Simulation summary

KSnSO<sub>4</sub>F (No. 2) by r2SCAN meta-GGA -> mean atomic volume 17 A^3/atom; vs experimental value: volume 16.49 Å³/atom (diffraction)
La<sub>5</sub>SrF<sub>17</sub> (No. 1) by r2SCAN meta-GGA -> mean atomic volume 14 A^3/atom
Cd2Sn2SbP3 (C2) by r²SCAN+rVV10 -> mean atomic volume 27 A^3/atom
antimony sulfobromide (No. 62) by r²SCAN+rVV10 -> mean atomic volume 27 A^3/atom; vs experimental value: volume 26.75 Å³/atom (diffraction)
LiUO<sub>5</sub>B (No. 14) by r2SCAN meta-GGA -> mean atomic volume 13 A^3/atom; vs experimental value: volume 12.58 Å³/atom (diffraction)
MgNi4O8 (R-3m) by r²SCAN+U -> mean atomic volume 10 A^3/atom
Cu<sub>3</sub>CaBa<sub>4</sub>O<sub>9</sub> (No. 223) by r2SCAN meta-GGA -> mean atomic volume 15 A^3/atom
cristobalite-type boron arsenate (No. 82) by r2SCAN meta-GGA -> mean atomic volume 11 A^3/atom; vs experimental value: volume 11.26 Å³/atom (diffraction)
Ba2SiTe2S2 (P21/m) by r²SCAN+rVV10 -> mean atomic volume 31 A^3/atom
Ir<sub>4</sub>BaS<sub>8</sub> (No. 12) by r2SCAN meta-GGA -> mean atomic volume 18 A^3/atom
olivine-type SnMg<sub>2</sub>S<sub>4</sub> by r2SCAN meta-GGA -> mean atomic volume 22 A^3/atom
La<sub>4</sub>As<sub>3</sub> (No. 220) by r²SCAN+rVV10 -> mean atomic volume 28 A^3/atom